First-principles data

Sr$_2$ScNbO$_6$ (space group Pmm2, #25)
functional: MACE-MPA-0 (machine-learned potential)
lowest optical phonon at the zone centre (negative if imaginary): -115.4 cm⁻¹

ordered Pd$_2$Ge$_{0.5}$Si$_{0.5}$ (space group P$\bar{6}$m2, #187), at p = 4.5 GPa
functional: SCAN
density of states within about 0.2 eV of the Fermi level: 0.451 states/eV per atom

CuSnO$_2$ (space group P4mm, #99), in the unit cell of CdSnO$_2$
functional: PBE+D3(BJ)
density of states within about 0.2 eV of the Fermi level: 0.531 states/eV per atom
mean Fermi velocity: 2.691 10⁵ m/s

MnPd$_2$Sb (space group P4/mmm, #123), non-spin-polarized
functional: AM05
remark: doubtful
density of states within about 0.4 eV of the Fermi level: 1.505 states/eV per atom

Pt$_7$NiGe$_2$Si$_6$ (space group Pm, #6)
functional: DFT (LDA)
density of states within about 0.4 eV of the Fermi level: 0.264 states/eV per atom

Na$_2$PdC$_2$ (space group P$\bar{3}$m1, #164), -1.2% (0001) biaxial strain
functional: WC
computed smallest direct gap: 0.882 eV
lab value: unstrained Na2PdC2 (P-3m1): smallest direct gap 2.09 eV (powder, diffuse reflectance)

ScTaO$_4$ (space group P$\bar{4}$m2, #115)
functional: DFT-r2SCAN
remark: without LO-TO splitting
highest zone-center phonon: 692 cm⁻¹

dhcp Al (space group P6$_3$/mmc, #194), +1% (0001) biaxial strain
functional: CHGNet 0.3.0 (machine-learned potential)
remark: without LO-TO splitting
highest zone-center phonon: 137 cm⁻¹

In$_3$Ga$_2$AlP$_6$ (space group Cm, #8)
functional: DFT-r2SCAN
volume: 22.9 Å³ per atom

SnSe$_2$, sheet
functional: DFT-PBEsol
electron affinity: 5.24 eV

4H-SiC, -4.5% (0001) biaxial strain
functional: DFT-PBEsol
strain normal to the (0001) plane: 1.044 %

beta-K$_2$Hg$_3$Ge$_2$S$_8$, +3.38% shear, axes [001] and [010]
functional: PBE0@PBE
computed band gap: 3.14 eV
lab value: unstrained K2Hg3Ge2S8 (monoclinic, C2): band gap 2.7 eV

ReGe$_2$ (space group C2/m, #12)
functional: DFT-PBEsol
shear modulus (Hill average): 104.3 GPa
Young's modulus (Hill average): 260.9 GPa
Poisson's ratio (Hill average): 0.251
longitudinal speed of sound in a polycrystal: 5.203 km/s
transverse speed of sound in a polycrystal: 3.001 km/s
elastic Debye temperature: 395.0 K

ZnSnO$_2$ (space group P4mm, #99)
functional: revPBE+D3
volume: 16.5 Å³ per atom

PbSiP2 (space group P3m1), at 2 GPa
functional: CHGNet 0.3.0+D3(BJ) (machine-learned potential)
remark: doubtful: it relaxed to a cell whose proportions differ from the given one's by over 8%
volume: 22.4 Å³ per atom

MgCd$_2$HgTe$_4$ (space group Pm, #6)
functional: DFT (LDA)
electron effective mass: 0.05 electron masses